Calculated properties

[PBE] TmNi₄B (thulium nickel boride) (#191) (remark: 4f levels left out): theoretical gap between occupied and unoccupied bands at the sampled k-points (may overestimate the band gap, reported as 0 below 0.1 eV) = 0.00 eV
[SevenNet-l3i5 (machine-learned potential)] NaLaZr₂O₆ (sodium lanthanum zirconium oxide) (#44), +1.8% shear strain between [010] and [001]: strain energy = 0.874 meV/atom, shear component of the stress tensor = 1.116 GPa
[GFN1-xTB (tight binding)] Ga₂AlAs₃ (gallium aluminum arsenide) (#44), -1.5% biaxial strain in the (001) plane: strain energy = 2.861 meV/atom, mean in-plane stress σ∥ (positive = tensile) = -1.343 GPa
[PBEsol] Ta₆GeSi (#200), -2% biaxial strain in the (001) plane: average volume per atom = 16 Å^3/atom
[r2SCAN] GaAlP₂ (gallium aluminum phosphide) (#115), -1% biaxial strain in the (001) plane: strain energy = 1.792 meV/atom, mean in-plane stress σ∥ (positive = tensile) = -1.514 GPa
[LDA] SnGe₃Se₄ (#6), -1.2% uniaxial strain along [010]: hole conductivity effective mass (directional harmonic mean) = 0.359 m0
[GLLB-SC] ScAlSi₂O₇ (#5), +0.75% biaxial strain in the (100) plane: theoretical Eg^dir = 8.146 eV
[CHGNet 0.3.0+D3(BJ) (machine-learned potential)] Ce2CdHgO6 (R32), +3.6% biaxial strain in the (11-20) plane: average volume per atom = 16 Å^3/atom
[PBE] WMoO₆ (tungsten molybdenum oxide) (#85), -0.75% uniaxial strain along [100]: theoretical Eg^dir = 0.640 eV
[PET-OMat-S (machine-learned potential)] BaCaNb₂O₆ (barium calcium niobium oxide) (#123), -0.75% biaxial strain in the (110) plane: strain energy = 1.386 meV/atom, mean in-plane stress σ∥ (positive = tensile) = -2.124 GPa
[PBE] GeSi₇ (#160): theoretical Eg^dir = 1.326 eV
[optB88-vdW+U] NbV₃O₈ (niobium vanadium oxide) (#65): net magnetization = 0.3 Bohr magnetons per atom
[vdW-DF-C09] I₂O₅ (#14), +3% biaxial strain in the (010) plane, other dimensions held: electron effective mass m* = 0.84 m0
[r2SCAN] MgScSe2I (P2/m) (remark: doubtful: it includes the strain energy of another functional's geometry): E_f = -1.3 eV per atom
[r2SCAN] Cd₂HgZnTe₄ (cadmium mercury zinc telluride) (#156), P3m1 order with 30% unlike pairs: hole conductivity effective mass (directional harmonic mean) = 0.162 m0, total energy minus that of the P3m1 configuration in which 20% of pairs are unlike = 0.381 meV/atom
[GW (G0W0 from PBE)] InGaN₂ (indium gallium nitride) (#156): theoretical energy band gap = 1.0 eV; vs lab value: In0.5Ga0.5N (alloy, wurtzite, P63mc): band gap = 1.75 eV (film, 295 K, optical absorption)